Simulation summary

[AM05] LiBe2BO3F2 (R32) (remark: doubtful): hole mass (harmonic mean over directions) = 2.236 m_e
[PBEsol] ordered Sn0.25Si0.75C (Amm2): hole mass (harmonic mean over directions) = 0.453 m_e, shear modulus (Hill average) = 144.4 GPa, Young's modulus (Hill average) = 346.9 GPa
[optB88-vdW] ordered HfW0.5Mo1.5N3 (P3m1), -1.5% biaxial strain in the (0001) plane: density of states within about 0.4 eV of the Fermi level = 0.347 states/eV per atom
[rigid-ion Morse (force field)] Sr2TiSnO6 (I4/m), +0.8% uniaxial strain along [100] (remark: doubtful: this method may have relaxed the cell to another structure than the given one): lowest optical phonon at the zone centre (negative if imaginary) = 22.28 cm⁻¹
[PBEsol+SOC] NbRu11 (R32): calculated band gap = 0.0 eV
[MACE-MPA-0 (machine-learned potential)] Mg3CoF8 (Cmmm) (remark: without LO-TO splitting): highest zone-center phonon frequency = 486 cm⁻¹
[PET-OMat-S (machine-learned potential)] In3GaYN5 (R3m): volume = 16 Å³ per atom
[PBEsol] VSi4C5 (Imm2), on the lattice of NbSi4C5: calculated band gap = 0.0 eV
[PBE] AuCuSn2 (P-3m1), -1.5% uniaxial strain along [1-100]: lattice constant a = 4.267 Å, lattice constant c = 5.353 Å, density = 9.668 g/cm³, mean distance to the nearest neighbour = 2.716 Å, shortest distance from Sn to its first shell of neighbours = 2.755 Å, longest distance from Sn to its first shell of neighbours = 2.878 Å [observed: unstrained AuCuSn2 (P-3m1): a = 4.26, c = 5.269 Å (single crystal, X-ray diffraction)]
[PBEsol] W2Si3C5 (I-4m2), -3% biaxial strain in the (001) plane (remark: doubtful): energy relative to the unstrained cell = 24.63 meV/atom
[PBE0@PBE] ordered Cd0.75Zn0.25S (P3m1): calculated band gap = 3.0 eV
[WC] TaS2, 2D form, +1% biaxial strain in its plane: work function = 5.1 eV
[PBE] Ca2OF2 (Cmmm), on the lattice of Sr2OF2: mean electron effective mass = 0.55 electron masses
[vdW-DF2] TaNb2WO8 (P-1), -2% uniaxial strain along [010]: density of states within about 0.4 eV of the Fermi level = 0.423 states/eV per atom
[LDA (VWN)] MoTiCr2N4 (P2/m): net magnetic moment = 0.5 μB per atom
[PBE] CuInC2O6 (R-3), +1.5% biaxial strain in the (0001) plane: volume = 11 Å³ per atom
[vdW-DF-C09] TiVO4 (P21/c) (remark: doubtful): density of states within about 0.4 eV of the Fermi level = 0.417 states/eV per atom, spin polarisation near the Fermi level = 77.27 %
[PW91] Ta2Nb2CuAgAl10 (I4/mmm), +3% biaxial strain in the (001) plane, other dimensions held (remark: doubtful: the average over energy may be far from the value at the Fermi level itself, and can even change the other way): density of states within about 0.4 eV of the Fermi level = 0.608 states/eV per atom
[PBE] Sr3ZrMoO7 (I4mm), on the lattice of Sr3TiMoO7: density of states within about 0.4 eV of the Fermi level = 0.221 states/eV per atom
[LDA] ordered AlAs0.5Sb0.5 (P-4m2): hole mass (harmonic mean over directions) = 0.177 m_e, shear modulus (Hill average) = 36.78 GPa, Young's modulus (Hill average) = 92.61 GPa, elastic constant C11 = 120.3 GPa, elastic constant C12 = 25.20 GPa
[r2SCAN] rutile VO2: elastic constant C44 = 131.7 GPa, largest spin moment on one atom = 0.889 μB, Poisson's ratio (Hill average) = 0.283
[LDA] SbB5P6 (Amm2): density of states within about 0.4 eV of the Fermi level = 0.283 states/eV per atom
[LDA] zinc-blende CdTe (F-43m), -2.4% uniaxial strain along [111]: calculated band gap = 0.4 eV [observed: unstrained CdTe (β, F-43m): band gap = 1.44 eV (300 K)]
[PBEsol] GdN (Fm-3m), at 8 GPa (remark: without LO-TO splitting): highest zone-center phonon frequency = 204 cm⁻¹